According to MS2, vanadium digermanide in I4/mmm has a DOS within ~0.2 eV of E_F of 0.414 states/eV per atom and a Fermi velocity averaged over the Fermi surface of 5.063 10⁵ m/s.

According to PET-OMat-S (machine-learned potential), ZrPdSi2 in R-3m has an elastic stiffness c44 of 66.16 GPa, a ν_H of 0.327, a longitudinal wave speed c_L in a polycrystal of 5.721 km/s, a shear sound speed (polycrystalline) of 2.901 km/s and a θ_D from the mean sound velocity of 379.9 K.

According to DFT-HSE06, La2PtCu in Amm2 (remark: without LO-TO splitting) has a top zone-centre optical mode of 133 cm⁻¹.

According to PET-MAD-S 1.6 (machine-learned potential), In4Al3N7 in R3m has a volume of 13 Å3/atom.

According to PET-OMat-S (machine-learned potential), Ni5Cd in P4/mmm has a bulk elastic modulus of 160 GPa.

At the SOGGA11-X level, InAl2P2Sb in Cm (+2.4% [100] uniaxial strain, lateral dimensions fixed) shows a computed band gap E_g of 3.3 eV.

At the WC level, KTlI2 in R3m shows a ΔH_f of -1.3 eV/atom.

According to DFT-r2SCAN, scheelite SrWO4 in I41/a has a unit-cell parameter a of 5.446 Å, a c of 11.94 Å, a D_calc of 6.293 g/cm3, a mean NN distance of 1.927 Å and an average distance from W to its 4 nearest neighbors of 1.796 Å. As measured, SrWO4 (I41/a) has a = 5.417, c = 11.951 Å (powder, diffraction) and a density of 6.35 g/cm³ (scheelite, calculated from X-ray cell).

At the DFT-r2SCAN level, La6IrO12 in R-3 (+2.4% uniaxial deformation along [0001]) (remark: without LO-TO splitting) shows a top zone-centre optical mode of 658 cm⁻¹.

At the DFT-HSE06 level, Sc2RuCo in P4/mmm (remark: doubtful: it includes the strain energy of another functional's geometry) shows a ΔH_f of -0.5 eV/atom.

At the DFT-HSE06 level, MgGa2SiP4 in I-42m shows a computed band gap E_g of 2.2 eV.

According to DFT (LDA), La2YScO8 in Cm (remark: doubtful: it includes the strain energy of another functional's geometry) has a ΔH_f of -3.3 eV/atom.

According to DFT-HSE06, Hf2ZrGa3Al6 in Fmmm (+1.6% biaxial strain in the (001) plane) has a volume of 18 Å3/atom.

According to SevenNet-l3i5 (machine-learned potential), NbW in Cmmm (at 7.5 GPa) has a volume of 17 Å3/atom.

According to DFT (LDA), In3Ga3S3Te2Se in P31m has a computed band gap E_g of 0.2 eV.

At the DFT-HSE06 level, CaYCuS3 in C2/m shows a computed band gap E_g of 1.6 eV.

At the DFT-PBEsol level, Mn3NiAs in P-4m2 (remark: doubtful) shows a volume of 16 Å3/atom.

According to PET-OMat-S (machine-learned potential), CuIn in P6/mmm has a min. optical phonon freq. at Γ (imag. as negative) of 57.17 cm⁻¹.

According to PBEsol on HSE06 bands with spin–orbit coupling, Ga3P2As in P3m1 ((0001) in-plane biaxial strain of +1.5%) has a one-third of the trace of the electron mobility tensor at 300 K of 816.7 cm²/(V s), a mean mobility of electrons parallel to the strained plane at T = 300 K of 1168 cm²/(V s), a cross-plane electron mobility (normal to the strained plane, 300 K) of 113.5 cm²/(V s), an orientation-averaged mobility of holes at 300 K of 287.7 cm²/(V s), an in-plane averaged hole mobility μ_h (strained plane, T = 300 K) of 304.8 cm²/(V s) and a μ_h,⊥ (⊥ to strained plane, T = 300 K) of 253.3 cm²/(V s).

At the rev-vdW-DF2 level, WNi3 in Pm-3m shows a magnetic moment per atom of 0.4 μB/atom.

At the DFT-HSE06 level, Ga3AlSb3N in Pmm2 (remark: without LO-TO splitting) shows a top zone-centre optical mode of 516 cm⁻¹.

According to DFT-HSE06, NbAg2Cu in P4/mmm (constrained to the NbRu2Cu lattice) has a magnetic moment per atom of 0.8 μB/atom.

At the DFT-PBEsol level, SrMgGa2 in R3m shows a DOS within ~0.2 eV of E_F of 0.523 states/eV per atom, a Fermi velocity averaged over the Fermi surface of 4.452 10⁵ m/s, a Hill shear modulus of 20.66 GPa, a Hill Young's modulus E_H of 52.04 GPa, an elastic stiffness c11 of 71.10 GPa and an elastic stiffness c12 of 27.46 GPa.

According to DFT-PBEsol, barium triselenide in C2/m has a volume of 28 Å3/atom. In experiments on BaSe3 (P-421m), the volume is 28.15 Å³/atom (diffraction).

According to DFT-PBEsol, Zn8S3SeTe4 in P3m1 (remark: without LO-TO splitting) has a top zone-centre optical mode of 323 cm⁻¹.

At the SCAN0 level, Sc2InAl3N6 in P-3m1 shows a volume of 10 Å3/atom.

At the LAK level, Pd2InSn in P4/mmm (on the lattice of Pd2InAl) shows a DOS within ~0.2 eV of E_F of 0.282 states/eV per atom.

According to DFT-PBEsol, Ta2Nb4C3 in P3m1 has an elastic stiffness c33 of 464.6 GPa, an elastic stiffness c44 of 76.96 GPa, a ν_H of 0.313, a longitudinal wave speed c_L in a polycrystal of 6.118 km/s, a shear sound speed (polycrystalline) of 3.189 km/s and a θ_D from the mean sound velocity of 443.5 K.

At the DFT-HSE06 level, Zr2CoNi in P21/m (-0.5% biaxial strain in the (001) plane) shows a volume of 16 Å3/atom.

At the DFT-HSE06 level, AlB2N3 in Cm shows a computed E_g (direct) of 4.622 eV.

At the DFT-HSE06 level, BaEu4Cd in P4/mmm (remark: doubtful: it relaxed to a cell whose proportions differ from the given one's by over 8%) shows a min. optical phonon freq. at Γ (imag. as negative) of 27.11 cm⁻¹.

According to HISS, Sc4As3S in Cmmm ((001) in-plane biaxial strain of -1%) has a volume of 19 Å3/atom.